Calculated properties

Mn4Sb2Sn2O13 (P1, no. 1) by PBE+U => lattice constant a 7.337 Å, lattice constant b 7.390 Å, lattice constant c 7.390 Å
Mn3SnC (Pm-3m, no. 221) by DFT-PBE => lattice constant a 3.895 Å, density 8.304 g/cm³, mean distance to the nearest neighbour 2.109 Å, shortest distance from Mn to its first shell of neighbours 1.948 Å, longest distance from Mn to its first shell of neighbours 1.948 Å [expt.: a = 3.997 Å (cubic antiperovskite, 300 K, powder XRD)]
Pb4SnS4Se (R3m, no. 160), -0.8% biaxial strain in the (11-20) plane by DFT-PBE => lattice constant a 4.236 Å, lattice constant c 51.71 Å, density 7.110 g/cm³, mean distance to the nearest neighbour 2.967 Å, shortest distance from Se to its first shell of neighbours 3.058 Å, longest distance from Se to its first shell of neighbours 3.080 Å
cubic perovskite BaPbO3 by DFT-PBEsol => lattice constant a 4.294 Å, density 8.235 g/cm³, mean distance to the nearest neighbour 2.325 Å [expt.: a = 4.273 Å (cubic perovskite), density 8.3 g/cm³ (perovskite)]
BiBr3 (P6322, no. 182), -1.5% biaxial strain in the (0001) plane by r2SCAN+D3(BJ) => lattice constant a 6.825 Å, lattice constant c 6.562 Å, density 5.629 g/cm³, mean distance to the nearest neighbour 2.863 Å, shortest distance from Bi to its first shell of neighbours 2.863 Å, longest distance from Bi to its first shell of neighbours 2.863 Å [expt.: unstrained BiBr3 (P21/c): density 5720 kg/m³ (298 K)]
AuAg2In3 (Amm2, no. 38) by DFT (LDA) => lattice constant a 4.406 Å, lattice constant b 3.277 Å, lattice constant c 16.08 Å, density 10.83 g/cm³, mean distance to the nearest neighbour 2.849 Å, shortest distance from Au to its first shell of neighbours 2.839 Å
Ga2AlB2N5 (Imm2, no. 44), -3.6% biaxial strain in the (001) plane by rVV10 => lattice constant a 2.824 Å, lattice constant b 14.09 Å, lattice constant c 4.361 Å, density 4.937 g/cm³, mean distance to the nearest neighbour 1.683 Å, shortest distance from Ga to its first shell of neighbours 1.909 Å
YNbO4 (P-4m2, no. 115) by DFT-PBEsol => lattice constant a 3.556 Å, lattice constant c 5.349 Å, density 6.034 g/cm³, mean distance to the nearest neighbour 2.089 Å [expt.: YNbO4 (C2/c): density 5.52 g/cm³]
TeSe3 (Cmmm) by DFT (r2SCAN) => lattice constant a 5.667 Å, lattice constant b 8.312 Å, lattice constant c 4.208 Å, density 6.108 g/cm³, mean distance to the nearest neighbour 2.834 Å
SrFeCO2 (P4/mmm), +1.5% uniaxial strain along [001] by DFT-PBE => lattice constant a 4.036 Å, lattice constant c 3.703 Å, density 5.162 g/cm³, mean distance to the nearest neighbour 2.095 Å, shortest distance from Sr to its first shell of neighbours 2.738 Å, longest distance from Sr to its first shell of neighbours 2.854 Å
Co4Ni3Cu (Pmmm, no. 47), at 4 GPa by DFT (LDA) => lattice constant a 3.383 Å, lattice constant b 3.492 Å, lattice constant c 6.769 Å, density 9.870 g/cm³, mean distance to the nearest neighbour 2.385 Å, shortest distance from Cu to its first shell of neighbours 2.413 Å
ordered ZrAs1.25P0.75 (Pm, no. 6) by DFT (LDA) => lattice constant a 6.614 Å, lattice constant b 3.583 Å, lattice constant c 8.882 Å, density 6.568 g/cm³, mean distance to the nearest neighbour 2.644 Å, β of the conventional cell 90.28 °
GaAlO3 (R-3, no. 148), at 4.5 GPa by DFT-PBEsol => lattice constant a 4.858 Å, lattice constant c 13.16 Å, density 5.358 g/cm³, mean distance to the nearest neighbour 1.871 Å
MgBeTe4 (P21/c, no. 14) by DFT-PBE => lattice constant a 6.782 Å, lattice constant b 6.842 Å, lattice constant c 6.830 Å, density 5.698 g/cm³, mean distance to the nearest neighbour 2.723 Å, β of the conventional cell 90.10 °
Sn2Si (Imma, no. 74), +0.5% uniaxial strain along [010] by DFT (r2SCAN) => lattice constant a 4.332 Å, lattice constant b 4.402 Å, lattice constant c 18.69 Å, density 4.948 g/cm³, mean distance to the nearest neighbour 2.637 Å, shortest distance from Sn to its first shell of neighbours 2.638 Å
ordered ZnS0.5Se0.5 (P3m1, no. 156) by DFT-PBE => lattice constant a 3.948 Å, lattice constant c 6.484 Å, density 4.587 g/cm³, mean distance to the nearest neighbour 2.392 Å
InGaPAs (Pmm2) by DFT-PBEsol => lattice constant a 4.051 Å, lattice constant b 4.078 Å, lattice constant c 5.801 Å, density 5.033 g/cm³, mean distance to the nearest neighbour 2.450 Å
SmNiFeSn2 (I-4m2, no. 119), at 2 GPa by DFT-PBEsol => lattice constant a 4.324 Å, lattice constant c 10.59 Å, density 8.424 g/cm³, mean distance to the nearest neighbour 2.664 Å, shortest distance from Sn to its first shell of neighbours 2.487 Å, longest distance from Sn to its first shell of neighbours 2.487 Å
rock-salt GeTe by DFT-PBEsol => lattice constant a 5.908 Å, density 6.449 g/cm³, mean distance to the nearest neighbour 2.954 Å [expt.: a = 5.986 Å (diffraction), density 5.97 g/cm³ (NaCl type, solid at the melting point)]
Pb3Zr2TiO9 (Pm, no. 6), +1.6% biaxial strain in the (010) plane by DFT (r2SCAN) => lattice constant a 4.311 Å, lattice constant b 4.026 Å, lattice constant c 12.42 Å, density 7.675 g/cm³, mean distance to the nearest neighbour 2.052 Å, shortest distance from Zr to its first shell of neighbours 1.992 Å
InVC2 (P3m1, no. 156), +1% uniaxial strain along [0001] by DFT-PBE => lattice constant a 3.499 Å, lattice constant c 10.65 Å, density 5.584 g/cm³, mean distance to the nearest neighbour 1.999 Å, shortest distance from C to its first shell of neighbours 1.830 Å, longest distance from C to its first shell of neighbours 2.224 Å
ordered CuGa0.5Al0.5O2 (P-3m1, no. 164), -1% uniaxial strain along [11-20] by DFT-PBEsol => lattice constant a 2.910 Å, lattice constant c 11.38 Å, density 5.761 g/cm³, mean distance to the nearest neighbour 1.873 Å, shortest distance from O to its first shell of neighbours 1.848 Å, longest distance from O to its first shell of neighbours 1.978 Å
8H-ZnS (P63mc, no. 186), -1% biaxial strain in the (0001) plane by DFT-PBEsol => lattice constant a 3.750 Å, lattice constant c 24.94 Å, density 4.263 g/cm³, mean distance to the nearest neighbour 2.308 Å, shortest distance from S to its first shell of neighbours 2.308 Å, longest distance from S to its first shell of neighbours 2.320 Å [expt.: unstrained ZnS (8H, P63mc): a = 3.82, c = 24.96 Å; unstrained ZnS (β, hexagonal 6mm, P63mc): density 4.1 g/cm³ (single crystal)]
RuCoAl2 (P4/mmm, no. 123), +2% uniaxial strain along [110] by DFT-PBEsol => lattice constant a 4.129 Å, lattice constant c 2.932 Å, density 7.109 g/cm³, mean distance to the nearest neighbour 2.532 Å, shortest distance from Al to its first shell of neighbours 2.532 Å, longest distance from Al to its first shell of neighbours 2.532 Å